According to r2SCAN+U, MoFeSr2O6 (P21/c) has a ρ of 5.69 g/cc and an E_hull (compound itself excluded from the hull) of -9 meV per atom. In the lab, MoFeSr2O6 (double perovskite, P4/mmm) shows a density of 5714 kg/m³.

According to DFT-r2SCAN, BeEu2Si3 (Imm2) has a shear modulus μ of 60.9 GPa and a Young modulus of 143 GPa.

According to derived from the RPA on formation and cohesion (on r2SCAN's orbitals), SnLi5 (Cmcm) has a formation energy per lithium atom in the random phase approximation of -0.39 eV.

According to DFT-r2SCAN, KScO2 (Fd-3m) has a ΔEf of -2.90 eV atom⁻¹.

According to DFT-r2SCAN, BePtSi (F-43m) has a magnetic moment of 0.00 μB/atom.

According to DD-r2SCANH with spin-orbit coupling, TaHf2LuO8 (C2) has a DD-r²SCANH direct–fundamental gap difference Eg,dir − Eg of 0.20 eV.

At the DFT-r2SCAN level, Sr4GeAs4 (P-43n) shows an average volume per atom of 29.4 A^3/atom.

According to the free ion's multiplets, Eu2BrClF2 (P4mm) has a theoretical free-ion effective moment per f ion at room temperature of 7.9 μ_B.

According to r2SCAN+rVV10, Ag2TlRbI6 (P1) has an average volume per atom of 40.1 A^3/atom.

According to DFT-r2SCAN, CaY2S4 (I-42d) has a ΔEf of -2.38 eV atom⁻¹.

According to r2SCAN+rVV10, GaKF4 (I-42m) has an average volume per atom of 16.9 A^3/atom. As measured, GaKF4 (Pnma) has a volume of 14.56 Å³/atom (diffraction).

According to DFT-HSE06, anatase-type SnO2 (I41/amd) has a ΔEf of -1.62 eV atom⁻¹. In the lab, SnO2 (tetragonal, P42/mnm) shows a formation enthalpy of -580.7 kJ/mol, or -2.006 eV/atom (298 K).

At the r2SCAN+rVV10 level, SrCsSb (P4/nmm) shows an average volume per atom of 47.2 A^3/atom.

At the r2SCAN+rVV10 level, CaCrCl4 (I4/mcm) shows a ρ of 2.78 g/cc, an E_hull (compound itself excluded from the hull) of 33 meV per atom and a cohesive energy of 3.96 eV atom⁻¹.

At the r2SCANh level, Lu7Na2K3O13 (Pmn21) shows a ρ of 7.45 g/cc and an E_hull (compound itself excluded from the hull) of 35 meV per atom.

According to r2SCAN+rVV10, NiB2O4 (C2/c) has a magnetic moment of 0.00 μB/atom.

At the DFT-r2SCAN level, EuZr4S5 (P-6m2) shows a shear modulus μ of 71 GPa and a Young modulus of 178 GPa.

At the DFT-PBE level, Tb3Ni3Ga2 (Cmcm) shows a shear modulus μ of 20.4 GPa and a Young modulus of 57 GPa.

At the DFT-PBE level, FeV2B7 (R-3m) shows a ΔEf of -0.50 eV atom⁻¹.

According to DFT-PBE, double perovskite NbScBa2O6 (Fm-3m) has a ρ of 5.94 g/cc, an E_hull (compound itself excluded from the hull) of -64 meV per atom and a cohesive energy of 6.48 eV atom⁻¹.

At the r2SCAN+rVV10 level, V2SrO6 (C2/m) (no spin) shows an average volume per atom of 12.8 A^3/atom. Experiment gives V2SrO6 (Pnma) a volume of 12.49 Å³/atom (diffraction).

According to r2SCAN+rVV10, Cu2PtCl6 (Pnnm) has a ΔEf of -0.69 eV atom⁻¹.

At the r2SCAN+rVV10 level, BeZn2Cs2Se4 (Ibam) shows a magnetic moment of 0.00 μB/atom.

According to DFT-r2SCAN, CsCl-type CuY has a shear modulus μ of 37.3 GPa and a Young modulus of 96 GPa.